Computed values

r²SCAN predicts that W3MoGeSi7 in Pm (-2% biaxial strain in the (010) plane) has a lattice constant a of 4.448 Å, a lattice constant b of 4.595 Å, a lattice constant c of 7.732 Å, a density of 9.634 g/cm³, a mean distance to the nearest neighbour of 2.543 Å and a shortest distance from Ge to its first shell of neighbours of 2.572 Å. PBEsol predicts that LiCo2Tl intermetallic in P63/mmc has a lattice constant a of 4.206 Å, a lattice constant c of 7.466 Å, a density of 9.557 g/cm³ and a mean distance to the nearest neighbour of 2.445 Å. rev-vdW-DF2 gives Sc2GeSb2Te7 in P-3m1 a lattice constant a of 4.206 Å, a lattice constant c of 24.05 Å, a density of 5.857 g/cm³ and a mean distance to the nearest neighbour of 2.962 Å. LDA predicts that Cd3SeTe2 in P3m1 (-3.6% [0001] uniaxial strain) has a lattice constant a of 4.502 Å, a lattice constant c of 10.49 Å, a density of 6.053 g/cm³, a mean distance to the nearest neighbour of 2.683 Å, a shortest distance from Se to its first shell of neighbours of 2.592 Å and a longest distance from Se to its first shell of neighbours of 2.670 Å. r²SCAN predicts that In3AlO6 in R3 has a lattice constant a of 5.334 Å, a lattice constant c of 14.08 Å, a density of 6.711 g/cm³, a mean distance to the nearest neighbour of 1.994 Å, a shortest distance from In to its first shell of neighbours of 2.108 Å and a longest distance from In to its first shell of neighbours of 2.277 Å. PBEsol gives HgZn2Sn in F-43m (at 3 GPa) a lattice constant a of 6.771 Å, a density of 9.629 g/cm³, a mean distance to the nearest neighbour of 2.932 Å, a shortest distance from Zn to its first shell of neighbours of 2.932 Å, a longest distance from Zn to its first shell of neighbours of 2.932 Å and a change in volume of -4.282 %. PBEsol gives CaMnBi2 in P4/nmm (remark: not the ground state) a lattice constant a of 4.508 Å, a lattice constant c of 10.16 Å, a density of 8.251 g/cm³ and a mean distance to the nearest neighbour of 3.013 Å. Experiment gives CaMnBi2 (P4/nmm) a = 4.498, c = 11.069 Å (295 K, neutron powder diffraction). PBE predicts that GaZrTaO6 in P42nm (at 7.5 GPa) has a lattice constant a of 4.706 Å, a lattice constant c of 9.300 Å, a density of 7.060 g/cm³, a mean distance to the nearest neighbour of 1.994 Å and a mean distance from the Zr site to its 6 nearest neighbours of 2.088 Å.